Computed values

## Li3Rh2US6 (C2/m)
DFT-r2SCAN results
largest magnetic moment from the spin density integrated over an atomic sphere: 1.97 μ_B

## FeTa2Se6 (#12)
r2SCAN+rVV10 results
largest magnetic moment from the spin density integrated over an atomic sphere: 2.55 μ_B

## Na2UI6 (#148)
r2SCAN+rVV10 results
largest magnetic moment from the spin density integrated over an atomic sphere: 2.09 μ_B

## CeAu2Ge2 (#12)
DFT-r2SCAN results
largest magnetic moment from the spin density integrated over an atomic sphere: 1.04 μ_B
experiment: CeAu2Ge2 (ThCr2Si2-type tetragonal, I4/mmm): ordered moment = 1.88 μB (powder, for Ce, 1.5 K, neutron diffraction)

## FeRu2Rh9 (#123)
DFT-r2SCAN results
largest magnetic moment from the spin density integrated over an atomic sphere: 3.39 μ_B

## CeFe4B4 (P42/n)
DFT-r2SCAN results
largest magnetic moment from the spin density integrated over an atomic sphere: 1.50 μ_B

## K4IrO5 (#79)
DFT-r2SCAN results
largest magnetic moment from the spin density integrated over an atomic sphere: 1.02 μ_B

## MnRhZn2 (#225)
DFT-r2SCAN results
largest magnetic moment from the spin density integrated over an atomic sphere: 3.83 μ_B

## Y3Fe8Al (R3m)
DFT-r2SCAN results
largest magnetic moment from the spin density integrated over an atomic sphere: 2.69 μ_B

## Sc3Fe2Ge7 (#65)
DFT-r2SCAN results
largest magnetic moment from the spin density integrated over an atomic sphere: 1.16 μ_B

## Gd2Pd2In (#127)
DFT-r2SCAN results
largest magnetic moment from the spin density integrated over an atomic sphere: 7.07 μ_B
energy difference E_non-AM − EAM between the most stable non-altermagnetic and altermagnetic orders: -8.9 meV per magnetic atom

## MnRh2Ir (#139)
DFT-r2SCAN results
largest magnetic moment from the spin density integrated over an atomic sphere: 3.73 μ_B

## ZrMn4Si2 (#136)
DFT-r2SCAN results
largest magnetic moment from the spin density integrated over an atomic sphere: 2.83 μ_B
splitting between spin-up and spin-down bands averaged over the top 1 eV of filled states: 0.072 eV
splitting between spin-up and spin-down bands averaged over the bottom 1 eV of empty states: 0.064 eV
maximum current spin polarization: 20 %
energy difference E_non-AM − EAM between the most stable non-altermagnetic and altermagnetic orders: 13 meV per magnetic atom

## Fe(SeO3)F (#14)
r2SCAN+U results
largest magnetic moment from the spin density integrated over an atomic sphere: 4.00 μ_B
energy difference E_non-AM − EAM between the most stable non-altermagnetic and altermagnetic orders: -14 meV per magnetic atom

## CrHf3Te8 (#166)
r2SCAN+rVV10 results
largest magnetic moment from the spin density integrated over an atomic sphere: 3.10 μ_B

## TiWO4 (#65)
r2SCAN+U results
largest magnetic moment from the spin density integrated over an atomic sphere: 0.87 μ_B